Simulation summary

| Compound | Space group | Theory | ΔE_f [eV/atom] | expt. |
|---|---|---|---|---|
| hexagonal Pd3In | P63/mmc, no. 194 | PET-MAD-S 1.6 (machine-learned potential) | -0.48 | Pd3In (I4/mmm): formation enthalpy = -212.6 kJ/mol (powder, 320 K, liquid-tin solution calorimetry) |